At the RPBE level, ZnSeO3 (zinc selenite) (Pbca, No. 61) (remark: it relaxed far from the starting structure) shows a volume of 17.7 Å³ per atom. Measurements on it find a volume of 13.40 Å³/atom (diffraction).

At the PBEsol level, ferroelectric LiNbO3 (R3c) (remark: of the electrons alone, at long wavelengths) shows a refractive index of 2.33 and a birefringence of 0.0397. In experiments on it, the refractive index is 2.2 (at 1550 nm) and the size of the birefringence is 0.0898 (single crystal, at 650 nm).

At the vdW-DF-cx level, pyrite-type manganese disulfide shows a net moment of 0.33 μB per atom.

According to PBE+D3, β-GaS (P63/mmc) has an electronic permittivity of 6.49. As measured, it has an electronic permittivity of 6.7 (hexagonal, in the basal plane).

At the AFQMC, under hydrostatic pressure level, rock salt potassium bromide (at the r2SCAN+rVV10 geometry) (remark: in a supercell of 8 atoms, carried to the infinite crystal by the RPA) shows a bulk modulus of 16 GPa. When it is measured, the bulk modulus is 14.64 GPa (rocksalt, 298 K, isothermal, from compiled elastic constants).

According to MS2, Bi2ZnB2O7 (Pba2) has a lattice constant a of 10.796 Å, a lattice constant b of 10.962 Å and a lattice constant c of 4.893 Å. Experiment gives it a = 10.823, b = 11.016, c = 4.884 Å (293 K, diffraction, on the paper's own axes).

At the PBE level, AlAs (aluminum arsenide) (remark: of the electrons alone, at long wavelengths) shows a refractive index of 3.08 and a birefringence of 0.000. When it is measured, the refractive index is 3.2 (300 K).

At the AM05 level, chalcostibite copper antimony disulfide shows a calculated least direct gap of 0.93 eV. Measurements on it find a smallest direct gap of 1.45 eV (powder, diffuse reflectance).

At the OFR2 level, CuH (copper hydride) (P6_3mc, No. 186) shows an energy of formation of 0.10 eV per atom. Experimentally, it has a formation enthalpy of 5.1 kcal/mol (298 K).

At the HSEsol level, C2LuNi (Amm2, No. 38) shows an energy of formation of -0.42 eV per atom.

At the BLYP level, delafossite copper aluminum oxide (R-3m, No. 166) shows an electronic permittivity of 5.25. In experiments on it, the electronic permittivity is 3.6 (single crystal, along c, refractive index from interference fringes).

According to RPA, Fe2P-type GePt2 (structure relaxed at the r²SCAN level) has a cohesive energy of 5.38 eV per atom.